Task: estimate the hybrid DFT (HSE06) result for Te substituting for As (site 1 of 2) in Al5As3Sb2 (Cm) (1 in 15).
Answer: calculated width of the largest electronic gap close to E_F 1.299 eV and calculated gap between the highest occupied and lowest unoccupied levels 0.000 eV

Task: estimate the hybrid DFT (HSE06) result for an Au-for-Sb substitution (Au(Sb)) in Sb2SnTe4 (R-3m) (1 in every 8 substituted).
Answer: calculated width of the largest electronic gap close to E_F 0.486 eV and calculated gap between the highest occupied and lowest unoccupied levels 0.000 eV

Q: What does sX-LDA give for a neutral native S interstitial (S(i)) in Hg2S3Se3Zn4 (P1) (24 atoms/cell)?
A: The calculated width of the largest electronic gap close to E_F is 1.236 eV and the calculated gap between the highest occupied and lowest unoccupied levels is 1.236 eV.

Task: estimate the hybrid DFT (HSE06) result for BaNb2O6 (Pbam).
Answer: calculated width of the largest electronic gap close to E_F 4.133 eV and calculated gap between the highest occupied and lowest unoccupied levels 4.133 eV
Measurements on BaNb2O6 (C2221) find a band gap of 3.77 eV (powder, diffuse reflectance).

Q: What does DFT (r2SCAN) give for C4HfSiZr2 (P3m1)?
A: The calculated width of the largest electronic gap close to E_F is 0.979 eV and the calculated gap between the highest occupied and lowest unoccupied levels is 0.979 eV.

Q: What does hybrid DFT (HSE06) give for Hg substituting for Cu in Cu2Ga2STe3 (C2) (1 in 8)?
A: The calculated width of the largest electronic gap close to E_F is 1.071 eV and the calculated gap between the highest occupied and lowest unoccupied levels is 0.000 eV.

Q: What does hybrid DFT (HSE06) give for a N-for-P substitution (N(P)) (site 1 of 2) in O14P4SrV2 (P-1) (1 in every 8 substituted) (remark: doubtful)?
A: The calculated width of the largest electronic gap close to E_F is 1.829 eV.

Q: What does r2SCAN+rVV10 give for Re2S3Te (P-1)?
A: The calculated width of the largest electronic gap close to E_F is 1.051 eV and the calculated gap between the highest occupied and lowest unoccupied levels is 1.051 eV.

Q: What does DFT (r2SCAN) give for a Ge-for-In substitution (Ge(In)) (site 2 of 4) in GaInN2 (Cm) (1 in every 8 substituted)?
A: The calculated width of the largest electronic gap close to E_F is 0.692 eV and the calculated gap between the highest occupied and lowest unoccupied levels is 0.000 eV.
In the lab, In0.5Ga0.5N (alloy, wurtzite, P63mc) shows a band gap of 1.75 eV (film, 295 K, optical absorption).

Q: What does DFT (r2SCAN) give for Ge substituting for Al in InAlSb2 (R3m) (1 in 7)?
A: The calculated width of the largest electronic gap close to E_F is 0.276 eV and the calculated gap between the highest occupied and lowest unoccupied levels is 0.000 eV.

Q: What does hybrid DFT (HSE06) give for F3O3V2 (P1) (remark: doubtful)?
A: The calculated width of the largest electronic gap close to E_F is 3.169 eV.

Task: estimate the N12-SX result for a Mo-for-Nb substitution (Mo(Nb)) in NbO4Sc (Pnc2) (1 in every 4 substituted).
Answer: calculated width of the largest electronic gap close to E_F 2.219 eV, calculated gap between the highest occupied and lowest unoccupied levels 1.966 eV, total spin moment per cell 1 Bohr magnetons and maximum local spin moment 0.812 Bohr magnetons
As measured, undoped NbO4Sc (monoclinic wolframite-type, P2/c) has a band gap of 4.8 eV (powder, UV-vis diffuse reflectance).

Q: What does DFT (r2SCAN) give for an As-for-P substitution (As(P)) in Ag2CuPS4 (I-4) (1 in every 4 substituted)?
A: The calculated width of the largest electronic gap close to E_F is 1.102 eV and the calculated gap between the highest occupied and lowest unoccupied levels is 1.102 eV.

Task: estimate the hybrid DFT (HSE06) result for Ti substituting for Mo in scheelite-type BaMoO4 (I41/a) (1 in 4).
Answer: calculated width of the largest electronic gap close to E_F 3.117 eV, calculated gap between the highest occupied and lowest unoccupied levels 2.178 eV, total spin moment per cell 2 Bohr magnetons and maximum local spin moment 0.785 Bohr magnetons
When undoped BaMoO4 (scheelite, I41/a) is measured, the optical gap is 4.5 eV (powder, ball-milled 5 h at 500 rpm, crystallite size 24 nm, UV-Vis absorption).

Task: estimate the hybrid DFT (HSE06) result for Ga substituting for B in Ag2AlBS4 (I-4) (1 in 5).
Answer: calculated width of the largest electronic gap close to E_F 3.106 eV and calculated gap between the highest occupied and lowest unoccupied levels 3.106 eV

Task: estimate the hybrid DFT (HSE06) result for ilmenite-type ZnTiO3 (R-3).
Answer: calculated width of the largest electronic gap close to E_F 4.862 eV and calculated gap between the highest occupied and lowest unoccupied levels 4.862 eV
In experiments on it, the band gap is 3.06 eV.

Task: estimate the DFT (r2SCAN) result for a neutral missing F atom (v(F)) in matlockite-type CaClF (48 atoms/cell).
Answer: calculated width of the largest electronic gap close to E_F 4.397 eV and calculated gap between the highest occupied and lowest unoccupied levels 1.383 eV

Q: What does DFT (r2SCAN) give for CHf2N4 (P-3m1)?
A: The calculated width of the largest electronic gap close to E_F is 2.806 eV and the calculated gap between the highest occupied and lowest unoccupied levels is 2.806 eV.

Task: estimate the hybrid DFT (HSE06) result for Bi substituting for Si in Zn2SiO4-V (Imma) (1 in 4).
Answer: calculated width of the largest electronic gap close to E_F 2.159 eV, calculated gap between the highest occupied and lowest unoccupied levels 0.711 eV, total spin moment per cell 1 Bohr magnetons and maximum local spin moment 0.295 Bohr magnetons
In the lab, undoped Zn2SiO4 (willemite, R-3) shows a band gap of 5.4 eV.

Task: estimate the hybrid DFT (HSE06) result for a Sb-for-Sn substitution (Sb(Sn)) in CdSe4SnZn (I-4) (1 in every 5 substituted).
Answer: calculated width of the largest electronic gap close to E_F 0.938 eV, calculated gap between the highest occupied and lowest unoccupied levels 0.397 eV, total spin moment per cell 1 Bohr magnetons and maximum local spin moment 0.147 Bohr magnetons

Task: estimate the mBEEF result for a Ge-for-O substitution (Ge(O)) (site 7 of 9) in Ba2O9V3 (P2_1) (1 in every 18 substituted).
Answer: calculated width of the largest electronic gap close to E_F 1.226 eV and calculated gap between the highest occupied and lowest unoccupied levels 0.107 eV

Task: estimate the DFT (r2SCAN) result for a neutral missing S atom (v(S)) in S3SeTaTl3 (R3m) (32 atoms/cell).
Answer: calculated width of the largest electronic gap close to E_F 1.201 eV and calculated gap between the highest occupied and lowest unoccupied levels 0.797 eV

Task: estimate the r2SCAN+D3(BJ) result for Mg substituting for Al in AgAlSSe (I212121) (1 in 8) (remark: doubtful: the moment doesn't fit the electron count, so bands are partly filled on this k-mesh).
Answer: calculated width of the largest electronic gap close to E_F 2.146 eV and calculated gap between the highest occupied and lowest unoccupied levels 0.000 eV

Task: estimate the GAM result for Ga substituting for As in Sb2AsS2 (C2/m) (10% Ga).
Answer: calculated width of the largest electronic gap close to E_F 0.399 eV and calculated gap between the highest occupied and lowest unoccupied levels 0.399 eV